Computed values

AgInOSe in I2$_1$2$_1$2$_1$; MACE-MPA-0 (machine-learned potential); volume: 21.6 Å^3/atom
MnMoN$_2$ in P6$_3$/mmc; revPBE; net magnetic moment μ: 0.58 μB per atom
Sr2InVS6 in Pmm2, at 4 GPa; PBEsol0; theoretical minimum direct band gap: 1.829 eV
CrMn$_2$O$_8$V$_2$ in Cmce; r²SCAN; largest local magnetic moment (spin contribution): 4.460 μB
zinc-blende AlP in F$\bar{4}$3m; RPBE (remark: without LO-TO splitting); maximum zone-center phonon frequency (no LO-TO splitting): 420 cm-1; vs experiment: zone-centre TO phonon 54.5 meV (zincblende)
N$_3$VW$_2$ in P$\bar{6}$m2; PBEsol; density of states N(E) averaged over approximately E$_F$ ± 0.2 eV: 0.475 states/eV per atom
CuNaSe in P4/nmm; WC (remark: without LO-TO splitting); maximum zone-center phonon frequency (no LO-TO splitting): 199 cm-1
IrNiSi2 in Pmm2; PBE; volume: 12.8 Å^3/atom
hcp Hf in P63/mmc, -1.5% biaxial strain in the (10-10) plane; PET-OMAD-S (machine-learned potential); softest optical mode frequency at q = 0 (negative if unstable): 57.50 cm-1
MgCdS2O8 in Amm2; PBEsol+D3(BJ) (remark: doubtful); hole effective mass (harmonic mean over directions): 2.801 mₑ
ordered W$_{0.5}$Mo$_{0.5}$O$_3$ in Pmm2; PBEsol; volume: 13.9 Å^3/atom
L12 FePd$_3$; PBE; bulk modulus: 170 GPa; vs experiment: bulk modulus 183 GPa (atomically ordered cubic (Cu3Au type), high-pressure powder neutron diffraction)